DFT results

rVV10 predicts that C14 Os2Y (#194) has a unit-cell parameter a of 5.367 Å and a lattice parameter c of 8.940 Å. Measurements on it find a = 5.303, c = 8.786 Å (MgZn2 type).
r2SCANh predicts that hexagonal FeGe has a unit-cell parameter a of 5.032 Å and a lattice parameter c of 4.180 Å. Experiment gives it a = 4.995, c = 4.053 Å (hexagonal B35 (CoSn-type) kagome, undistorted 1x1x1, single crystal, 300 K, single-crystal X-ray diffraction).